Calculated properties

Formula	Space group	Case	Theory	Calculated E_gap [eV]	measured
ZnSe	-	+2% biaxial strain parallel to (111), zero out-of-plane strain	GW (G0W0 from LDA)	1.6	unstrained ZnSe (F-43m): band gap = 2.67 eV (300 K, direct)
h-BN	-	under uniaxial strain of -2.4% in the [11-20] direction, other dimensions fixed	HSE06@PBE	4.9	unstrained BN (hexagonal (h-BN), P63/mmc): band gap = 5.8 eV (reflection)
SrCaSi	Pnma	-	PBEsol	0.3	-
CdSiN2	P3m1	cell parameters taken from ZnSiN2	B3LYP	1.9	-
WMoS4	P-6m2	+0.5% uniaxial strain along [0001]	HSE06@PBE	1.4	unstrained WMoS4 (alloy, P63/mmc): band gap = 1.4 eV (photoluminescence at ambient conditions)
ZrTiGe2Si2	F222	+1.5% biaxial strain parallel to (001), zero out-of-plane strain	PBEsol	0.0	-
Mg3Ga2O5Cl2	I4/mmm	-	PBE+D3(BJ)	1.7	-
ordered WS1.25Se0.75	Cm	under uniaxial strain of +1% in the [001] direction, other dimensions fixed	PBEsol	0.8	-
ordered Mg0.75Zn0.25S	Pm-3m	-2.25% biaxial strain parallel to (001), zero out-of-plane strain	LDA (VWN)	0.0	-
HfTa2Nb2N5	I4mm	-	WC	0.0	-
Ge4SSe2Te	Pm	-	HSE06@PBE	1.0	-
Si7C3Ge4	Imm2	at 10 gigapascals	GFN1-xTB (tight binding)	0.0	-
PtS2	P-3m1	+2% biaxial strain parallel to (0001)	GFN1-xTB (tight binding)	0.0	unstrained PtS2 (P-3m1): band gap = 0.95 eV (layer-type structure)
LiBiCl6	R-3	-	PBE0@PBE	2.4	-
VHfSSe3	P3m1	magnetic ordering: ferromagnetic	r²SCAN	0.0	-
PbCaHf2O6	P4/mmm	-	PBEsol	3.2	-